Simulation summary

Formula & Space group & Functional & Remark & Result & measured \\
\hline
YHfN$_2$ & R-3m, no. 166 & PBEsol & - & elastic modulus C$_{13}$ 129.4 GPa; elastic modulus C$_{33}$ 425.3 GPa; elastic modulus C$_{44}$ 179.1 GPa; VRH Poisson's ratio 0.206; longitudinal sound velocity v$_l$ (polycrystalline) 6.767 km s⁻¹; aggregate shear-wave velocity V$_S$ 4.116 km s⁻¹ & - \\
Fe2Rh3Cu & P-3m1 & r²SCAN & - & elastic modulus C$_{13}$ 129.1 GPa; elastic modulus C$_{33}$ 387.8 GPa; elastic modulus C$_{44}$ 73.28 GPa; maximum site-projected spin moment 3.459 Bohr magnetons; VRH Poisson's ratio 0.323; longitudinal sound velocity v$_l$ (polycrystalline) 5.696 km s⁻¹ & - \\
Pb$_2$CdSe$_2$Te & P-3m1, no. 164 & PBEsol & - & elastic modulus C$_{13}$ 44.51 GPa; elastic modulus C$_{33}$ 76.61 GPa; elastic modulus C$_{44}$ 29.85 GPa; VRH Poisson's ratio 0.326; longitudinal sound velocity v$_l$ (polycrystalline) 3.232 km s⁻¹; aggregate shear-wave velocity V$_S$ 1.641 km s⁻¹ & - \\
SrRuNiO$_6$ & P312, no. 149 & PBEsol & - & elastic modulus C$_{13}$ 65.84 GPa; elastic modulus C$_{33}$ 112.8 GPa; elastic modulus C$_{44}$ 33.26 GPa; maximum site-projected spin moment 0.929 Bohr magnetons; VRH Poisson's ratio 0.368; longitudinal sound velocity v$_l$ (polycrystalline) 5.398 km s⁻¹ & - \\
Ni$_7$Cu$_2$ & P-31m, no. 162 & PBEsol & - & elastic modulus C$_{13}$ 125.0 GPa; elastic modulus C$_{33}$ 396.3 GPa; elastic modulus C$_{44}$ 78.98 GPa; maximum site-projected spin moment 0.551 Bohr magnetons; VRH Poisson's ratio 0.309; longitudinal sound velocity v$_l$ (polycrystalline) 6.027 km s⁻¹ & - \\
Co$_3$Ni$_4$Cu & P4mm, no. 99 & r²SCAN & - & elastic modulus C$_{13}$ 161.0 GPa; elastic modulus C$_{33}$ 283.4 GPa; elastic modulus C$_{44}$ 135.6 GPa; maximum site-projected spin moment 1.978 Bohr magnetons; VRH Poisson's ratio 0.301 & - \\
MgPt2In & I4/mmm & PBEsol & - & elastic modulus C$_{13}$ 135.6 GPa; elastic modulus C$_{33}$ 218.8 GPa; elastic modulus C$_{44}$ 78.39 GPa; VRH Poisson's ratio 0.325; longitudinal sound velocity v$_l$ (polycrystalline) 4.223 km s⁻¹; aggregate shear-wave velocity V$_S$ 2.149 km s⁻¹ & - \\
NaScBi$_2$O$_6$ & R3, no. 146 & PBEsol & - & elastic modulus C$_{13}$ 66.14 GPa; elastic modulus C$_{33}$ 126.8 GPa; elastic modulus C$_{44}$ 48.80 GPa; VRH Poisson's ratio 0.303 & - \\
CaLa$_2$Ir & R-3m, no. 166 & PBEsol & - & elastic modulus C$_{13}$ 12.29 GPa; elastic modulus C$_{33}$ 26.79 GPa; elastic modulus C$_{44}$ 8.29 GPa; VRH Poisson's ratio 0.295; longitudinal sound velocity v$_l$ (polycrystalline) 2.530 km s⁻¹; aggregate shear-wave velocity V$_S$ 1.364 km s⁻¹ & - \\
MgAg$_2$GeSe$_4$ & I-4, no. 82 & r²SCAN & - & elastic modulus C$_{13}$ 45.68 GPa; elastic modulus C$_{33}$ 61.00 GPa; elastic modulus C$_{44}$ 18.08 GPa; VRH Poisson's ratio 0.375; longitudinal sound velocity v$_l$ (polycrystalline) 3.730 km s⁻¹; aggregate shear-wave velocity V$_S$ 1.668 km s⁻¹ & - \\
Na2CdGeO4 & I-4 & r²SCAN & - & elastic modulus C$_{13}$ 65.95 GPa; elastic modulus C$_{33}$ 71.02 GPa; elastic modulus C$_{44}$ 40.41 GPa; VRH Poisson's ratio 0.362; longitudinal sound velocity v$_l$ (polycrystalline) 4.843 km s⁻¹; aggregate shear-wave velocity V$_S$ 2.249 km s⁻¹ & - \\
Sc3CoCu2 & P4/mmm & PBEsol & - & elastic modulus C$_{13}$ 79.60 GPa; elastic modulus C$_{33}$ 155.6 GPa; elastic modulus C$_{44}$ 49.10 GPa; maximum site-projected spin moment 0.564 Bohr magnetons; VRH Poisson's ratio 0.307; longitudinal sound velocity v$_l$ (polycrystalline) 5.496 km s⁻¹ & - \\
NbCu$_2$ & I4/mmm, no. 139 & PBEsol & - & elastic modulus C$_{13}$ 152.0 GPa; elastic modulus C$_{33}$ 218.1 GPa; elastic modulus C$_{44}$ 112.2 GPa; VRH Poisson's ratio 0.349; longitudinal sound velocity v$_l$ (polycrystalline) 5.289 km s⁻¹; aggregate shear-wave velocity V$_S$ 2.547 km s⁻¹ & - \\
ZrTiPd & I4mm & PBEsol & - & elastic modulus C$_{13}$ 128.7 GPa; elastic modulus C$_{33}$ 159.4 GPa; elastic modulus C$_{44}$ 74.69 GPa; VRH Poisson's ratio 0.344; longitudinal sound velocity v$_l$ (polycrystalline) 5.192 km s⁻¹; aggregate shear-wave velocity V$_S$ 2.535 km s⁻¹ & - \\
AlAsSiS & P3m1, no. 156 & rVV10 & - & elastic modulus C$_{13}$ 13.43 GPa; elastic modulus C$_{33}$ 32.24 GPa; elastic modulus C$_{44}$ 7.80 GPa; VRH Poisson's ratio 0.261 & - \\
MnCuIn2 & P4/mmm & PBEsol & - & elastic modulus C$_{13}$ 84.53 GPa; elastic modulus C$_{33}$ 113.8 GPa; elastic modulus C$_{44}$ 48.64 GPa; maximum site-projected spin moment 3.116 Bohr magnetons; energy relative to the composition-weighted average of MnIn and CuIn in their P4/mmm forms -32.98 meV/atom; VRH Poisson's ratio 0.329 & - \\
MnPd$_4$Al$_5$ & P4/mmm, no. 123 & PBEsol & - & elastic modulus C$_{13}$ 141.7 GPa; elastic modulus C$_{33}$ 220.3 GPa; elastic modulus C$_{44}$ 95.46 GPa; maximum site-projected spin moment 1.240 Bohr magnetons; VRH Poisson's ratio 0.334; longitudinal sound velocity v$_l$ (polycrystalline) 5.839 km s⁻¹ & - \\
SrZnO$_2$ & P3$_1$21, no. 152 & PBEsol & - & elastic modulus C$_{13}$ 73.88 GPa; elastic modulus C$_{33}$ 131.9 GPa; elastic modulus C$_{44}$ 32.52 GPa; VRH Poisson's ratio 0.362; longitudinal sound velocity v$_l$ (polycrystalline) 5.251 km s⁻¹; aggregate shear-wave velocity V$_S$ 2.439 km s⁻¹ & - \\
Ca$_2$MnIr$_4$P$_3$ & P-4m2, no. 115 & PBEsol & not the ground state & elastic modulus C$_{13}$ 134.3 GPa; elastic modulus C$_{33}$ 288.9 GPa; elastic modulus C$_{44}$ 71.86 GPa; maximum site-projected spin moment 1.616 Bohr magnetons; VRH Poisson's ratio 0.325 & - \\
Co2PdNi2 & R3m & PBEsol & - & elastic modulus C$_{13}$ 125.5 GPa; elastic modulus C$_{33}$ 406.7 GPa; elastic modulus C$_{44}$ 88.35 GPa; maximum site-projected spin moment 1.802 Bohr magnetons; VRH Poisson's ratio 0.299 & - \\
Zr2NbBi & P4/mmm & PBEsol & - & elastic modulus C$_{13}$ 79.22 GPa; elastic modulus C$_{33}$ 184.8 GPa; elastic modulus C$_{44}$ 55.79 GPa; VRH Poisson's ratio 0.297; longitudinal sound velocity v$_l$ (polycrystalline) 4.548 km s⁻¹; aggregate shear-wave velocity V$_S$ 2.445 km s⁻¹ & - \\
Li$_2$HCl & R-3m, no. 166 & PBEsol & - & elastic modulus C$_{13}$ 13.09 GPa; elastic modulus C$_{33}$ 66.49 GPa; elastic modulus C$_{44}$ 23.83 GPa; VRH Poisson's ratio 0.233; longitudinal sound velocity v$_l$ (polycrystalline) 6.257 km s⁻¹; aggregate shear-wave velocity V$_S$ 3.690 km s⁻¹ & - \\
AuGaS$_2$ & R-3m, no. 166 & PBEsol & - & elastic modulus C$_{13}$ 54.93 GPa; elastic modulus C$_{33}$ 327.8 GPa; elastic modulus C$_{44}$ 8.87 GPa; VRH Poisson's ratio 0.368 & - \\
CaCo$_2$B$_2$N & I4/mmm, no. 139 & PBEsol & - & elastic modulus C$_{13}$ 130.8 GPa; elastic modulus C$_{33}$ 378.3 GPa; elastic modulus C$_{44}$ 90.61 GPa; maximum site-projected spin moment 0.216 Bohr magnetons; VRH Poisson's ratio 0.306; longitudinal sound velocity v$_l$ (polycrystalline) 7.707 km s⁻¹ & - \\
ordered Hg$_{0.2}$Zn$_{0.8}$Te & I-4m2, no. 119 & PBEsol & - & elastic modulus C$_{13}$ 39.36 GPa; elastic modulus C$_{33}$ 66.38 GPa; elastic modulus C$_{44}$ 28.88 GPa; VRH Poisson's ratio 0.307; longitudinal sound velocity v$_l$ (polycrystalline) 3.508 km s⁻¹; aggregate shear-wave velocity V$_S$ 1.852 km s⁻¹ & - \\
Ru4FeAl5 & P4/mmm & PBEsol & - & elastic modulus C$_{13}$ 155.4 GPa; elastic modulus C$_{33}$ 324.3 GPa; elastic modulus C$_{44}$ 134.6 GPa; maximum site-projected spin moment 0.963 Bohr magnetons; VRH Poisson's ratio 0.272; longitudinal sound velocity v$_l$ (polycrystalline) 6.802 km s⁻¹ & - \\
Ba$_5$Cr$_5$O$_{14}$ & P-3m1, no. 164 & PBEsol & not the ground state & elastic modulus C$_{13}$ 65.44 GPa; elastic modulus C$_{33}$ 238.3 GPa; elastic modulus C$_{44}$ 38.09 GPa; maximum site-projected spin moment 2.009 Bohr magnetons; VRH Poisson's ratio 0.309 & ordered moment = 0.9 μB (5-layer polytype, for Cr, 5 K, neutron powder diffraction) \\
ordered CdSe$_{0.2}$Te$_{0.8}$ & I-4m2, no. 119 & PBEsol & - & elastic modulus C$_{13}$ 37.06 GPa; elastic modulus C$_{33}$ 53.41 GPa; elastic modulus C$_{44}$ 20.04 GPa; VRH Poisson's ratio 0.350; longitudinal sound velocity v$_l$ (polycrystalline) 3.275 km s⁻¹; aggregate shear-wave velocity V$_S$ 1.573 km s⁻¹ & - \\
CoPdNi$_3$ & R3m, no. 160 & PBEsol & - & elastic modulus C$_{13}$ 128.0 GPa; elastic modulus C$_{33}$ 400.1 GPa; elastic modulus C$_{44}$ 81.75 GPa; maximum site-projected spin moment 1.762 Bohr magnetons; VRH Poisson's ratio 0.305; longitudinal sound velocity v$_l$ (polycrystalline) 5.981 km s⁻¹ & - \\
Ti$_5$Cr$_3$N$_8$ & P4mm, no. 99 & PBEsol & - & elastic modulus C$_{13}$ 128.3 GPa; elastic modulus C$_{33}$ 599.6 GPa; elastic modulus C$_{44}$ 138.3 GPa; maximum site-projected spin moment 2.053 Bohr magnetons; VRH Poisson's ratio 0.242 & - \\
Sc3CoAu2 & P4/mmm & PBEsol & - & elastic modulus C$_{13}$ 100.6 GPa; elastic modulus C$_{33}$ 165.0 GPa; elastic modulus C$_{44}$ 48.33 GPa; maximum site-projected spin moment 0.697 Bohr magnetons; VRH Poisson's ratio 0.343 & - \\
FePd2Ni5 & I4/mmm & PBEsol & - & elastic modulus C$_{13}$ 180.0 GPa; elastic modulus C$_{33}$ 281.1 GPa; elastic modulus C$_{44}$ 128.7 GPa; maximum site-projected spin moment 2.858 Bohr magnetons; VRH Poisson's ratio 0.310; longitudinal sound velocity v$_l$ (polycrystalline) 5.845 km s⁻¹ & - \\